DFT results

* Cr6S [P-31m]: r2SCAN atomic volume 12.2 Å³ per atom
* NbPd2Cu [P4/mmm]: r2SCAN atomic volume 14.9 Å³ per atom
* MoNi [P4/nmm]: EAM (force field) (remark: doubtful: it relaxed to a cell whose proportions differ from the given one's by over 8%) atomic volume 13.8 Å³ per atom
* GeC2O4 [C2/c]: LDA atomic volume 12.1 Å³ per atom
* CoPt2Ni [P4/mmm]: PBEsol atomic volume 12.9 Å³ per atom
* In3GaSbAs3 [R3m]: MS1 atomic volume 28.8 Å³ per atom
* HfSSe [P3m1], +1% biaxial strain in the (0001) plane: rVV10 atomic volume 24.6 Å³ per atom
* Ta2NiIrPt2Zn2 [C222]: r2SCAN+rVV10 atomic volume 14.5 Å³ per atom
* fcc Ir [Fm-3m], -1.5% uniaxial strain along [111]: PBEsol atomic volume 13.9 Å³ per atom [expt.: unstrained Ir (Fm-3m): volume 14.15 Å³/atom (diffraction)]
* Sr2CaRuO6 [I4/m]: r2SCAN+D3(BJ)-ATM atomic volume 13.4 Å³ per atom
* CTi2 [P-3m1]: GFN1-xTB (tight binding) atomic volume 12.7 Å³ per atom
* C54 TiSi2 [Fddd], -1.2% uniaxial strain along [001]: SCAN+rVV10 atomic volume 13.8 Å³ per atom [expt.: unstrained TiSi2 (Fddd): volume 14.14 Å³/atom (diffraction)]